First-principles data

intermetallic Pt3Pd5 in R-3m, gold at the palladium position (site 3 of 3), 1 in 20 by AM05 (remark: doubtful: it includes the strain energy of another functional's geometry) => substitution energy 0.06 eV
beta-Mn2V2O7 by PBEsol+DMFT => theoretical band gap 2.15 eV [expt.: band gap = 1.75 eV (beta, monoclinic thortveitite-like, powder, UV-vis diffuse reflectance)]
MnTiF6 in Fm-3m, neutral Mn vacancy, 32-atom cell, from the pure elements by LDA => defect formation energy 4.98 eV
Sm2OS2 in P2_1/c by PBEsol => volume 19.7 Å³ per atom
Bi7Sb in R3m by PET-OMAD-S (machine-learned potential) => energy of formation 0.00 eV per atom
LaCdInGaAl4 in P4mm by PBEsol => density of states within about 0.4 eV of the Fermi level 0.374 states/eV per atom
Ba3Al2GeSi in Imm2, (010) slab, 12.5 Å film by LDA (remark: doubtful: it includes the strain energy of another functional's geometry) => surface energy 0.98 J/m²
InGa3P2As2 in R3m by HSE06 => theoretical widest gap near the Fermi level 1.018 eV, theoretical gap between filled and empty levels 1.018 eV
Cd4Hg3SeTe6 in P1, neutral tellurium vacancy (site 3 of 6), 28-atom cell by HSE12 => theoretical widest gap near the Fermi level 1.577 eV, theoretical gap between filled and empty levels 1.577 eV
intermetallic TaW4 in I4/m, (100) slab, 17.8 Å film by r²SCAN => work function 4.37 eV
BaAg2GeSe4 in I222, Ga substituting for Ge, 1 in 4 by HSE06 => substitution energy -0.32 eV
IrPtGe2 in P21/m, neutral Ge vacancy (6-fold site), 32-atom cell, from the pure elements by vdW-DF2 (remark: doubtful: it includes the strain energy of another functional's geometry) => defect formation energy 0.91 eV
Al4AsSb3 in P3m1, (11-20) surface, 4.3 Å film by HSE06 => surface energy 0.49 J/m²
CdZn7S7Se in P3m1, phosphorus at the selenium position, 1 in 4 by SOGGA (remark: doubtful: it includes the strain energy of another functional's geometry) => substitution energy 1.43 eV
In2Ga4P5As in P3m1, Pb substituting for Ga (site 2 of 4), 1 in 16 by sX-LDA => theoretical widest gap near the Fermi level 0.202 eV, theoretical gap between filled and empty levels 0.000 eV
La2W2O9 in P-1, Ta substituting for La (site 1 of 2), 1 in 4 by HSE06 => theoretical widest gap near the Fermi level 3.954 eV, theoretical gap between filled and empty levels 0.611 eV
UO2F2 in R-3m, sheet, 4 layers by HSE06+D3(BJ) => electron affinity 5.26 eV
Ta5W4Pt in P4/mmm by PBEsol => density of states within about 0.2 eV of the Fermi level 0.699 states/eV per atom
Hf3TiC2N2 in P4/mmm by WC => density of states within about 0.4 eV of the Fermi level 0.283 states/eV per atom
2H-MoS2 in P6_3/mmc, zinc at the molybdenum position, 1 in 18 by PET-OMat-S+D3(BJ) (machine-learned potential) => substitution energy 4.46 eV
platinum selenide (PtSe) in R-3m by r²SCAN+D3(BJ) => theoretical band gap 0.00 eV
intermetallic V5Mo4 in I4/mmm, neutral antisite molybdenum on the vanadium sublattice (next to 4 Mo and 4 V), 27-atom cell by r²SCAN+SOC => density of states within about 0.4 eV of the Fermi level 0.857 states/eV per atom
chromium tin oxide (CrSnO2) in P6_3/mmc, aluminum at the chromium position, 1 in 8 by HSE06 (remark: doubtful: it includes the strain energy of another functional's geometry) => substitution energy -1.63 eV
intermetallic Ta3Nb8 in C2/m, neutral antisite tantalum on the niobium sublattice (next to 3 Nb and 5 Ta), 33-atom cell, Ta-rich by PET-MAD-S 1.6 (machine-learned potential) => defect formation energy 0.00 eV